hexagonal CdSe (P6₃/mmc, hexagonal)
functional: HSE
volume: 23.3 Å³/atom
expt.: CdSe (P63mc): volume = 28.05 Å³/atom (diffraction)

NbRu2Al (P4/mmm), -0.5% biaxial strain in the (100) plane
functional: r²SCAN
density of states within about 0.2 eV of the Fermi level: 0.288 states/eV per atom
mean Fermi velocity: 4.674 10⁵ m/s
energy relative to the unstrained cell: 1.181 meV/atom
mean in-plane stress, positive in tension: -2.333 GPa

rhombohedral La₂SnBr₂ (R-3m, rhombohedral), ε_biax = -2% in the (0001) plane
functional: HSE12
theoretical smallest direct gap: 0.842 eV

PbSi4 (Imm2), on the lattice of SnSi4
functional: MGGAC
remark: doubtful: so small a gap may close between the k-points
theoretical band gap: 0.07 eV

wurtz-stannite AgCd₂GaS₄, ε_biax = -4.5% in the (001) plane
functional: PBEsol+D3(BJ)
mean electron effective mass: 0.13 m_e

orthorhombic HfPd₆Ag (Cmmm, orthorhombic), Cmmm site ordering
functional: r²SCAN
formation energy: -0.46 eV/atom

cubic Mn₄Ir₃PtSn₄ (P-43m, cubic), parallel (FM) spin order
functional: HSE
largest spin moment on one atom: 4.168 μB

rhombohedral Mo₃Te₄ (R-3, rhombohedral), ε_biax = +0.8% in the (11-20) plane
functional: GGA-PBEsol
energy relative to the unstrained cell: 0.488 meV/atom
mean in-plane stress, positive in tension: 0.409 GPa

rhombohedral Ag₃CuF₈ (R-3m, rhombohedral)
functional: PET-MAD-S 1.6 (machine-learned potential)
formation energy: -1.43 eV/atom

monoclinic FePd₂PtNi₄ (P2/m, monoclinic)
functional: EAM (force field)
shear modulus (Hill average): 51.99 GPa
Young's modulus (Hill average): 142.0 GPa
highest zone-centre vibration of the computed cell: 271.6 cm⁻¹
energy relative to the Pmmm order: 2.539 meV/atom
Poisson's ratio (Hill average): 0.365
longitudinal speed of sound in a polycrystal: 4.571 km/s

monoclinic C₁₀H₁₀I₄N₂Pt (C2/m, monoclinic)
functional: mBEEF
remark: doubtful: it includes the strain energy of another functional's geometry
formation energy: -0.13 eV/atom

cubic MgRh₂S₄ (Fd-3m, cubic)
functional: vdW-DF2
bulk modulus: 84 GPa

trigonal RuAgF₆ (P-31c, trigonal)
functional: GGA-PBEsol
mean electron effective mass: 2.97 m_e

monoclinic BaTeF₆ (C2/m, monoclinic)
functional: GGA-PBEsol
density: 3.067 g/cm³
mean distance to the nearest neighbour: 2.163 Å
lattice constant a: 11.46 Å
lattice constant b: 6.620 Å
lattice constant c: 6.620 Å
β of the conventional cell: 125.3 °

orthorhombic WMn₂AlB₄ (Pmmm, orthorhombic)
functional: r²SCAN
remark: doubtful
volume: 9.3 Å³/atom

cubic TiAg₂Al (Fm-3m, cubic)
functional: RPA@r²SCAN
formation energy: -0.08 eV/atom

Sn2Cd3Hg3Se2Te6 (P1)
functional: r²SCAN
formation energy: -0.30 eV/atom

rhombohedral H₆SeSBr₂ (R3m, rhombohedral), ε_biax = +0.5% in the (0001) plane
functional: LDA
remark: doubtful
hole mass (harmonic mean over directions): 0.799 m_e

orthorhombic TiMo₃Se₆Te₂ (Imm2, orthorhombic), ε_biax = +0.75% in the (010) plane
functional: r²SCAN+D3(BJ)
lattice constant a: 3.417 Å
lattice constant b: 26.18 Å
lattice constant c: 5.962 Å
density: 6.629 g/cm³
mean distance to the nearest neighbour: 2.568 Å
shortest distance from Ti to its first shell of neighbours: 2.543 Å

tetragonal Ti₂Nb₃Cu₅ (P4/mmm, tetragonal)
functional: PET-OMat-S (machine-learned potential)
remark: without LO-TO splitting
highest zone-center phonon frequency: 225 cm-1

tetragonal Pd₇PbP₂ (I4/mmm, tetragonal), ε_biax = +2.4% in the (001) plane
functional: GGA-PBEsol
volume: 15.9 Å³/atom

V5Mo4 (P-3m1)
functional: PET-OMat-S (machine-learned potential)
shear modulus (Hill average): 43.08 GPa
Young's modulus (Hill average): 121.0 GPa
elastic constant C11: 265.3 GPa
elastic constant C12: 171.1 GPa
elastic constant C13: 194.6 GPa
elastic constant C33: 248.6 GPa

monoclinic Zr₄Ga₂S (C2/m, monoclinic)
functional: GGA-PBEsol
formation energy: -0.93 eV/atom

rhombohedral Au₆Al (R-3, rhombohedral), 10 GPa
functional: GGA-PBEsol
remark: doubtful
refractive index at 589 nm: 0.884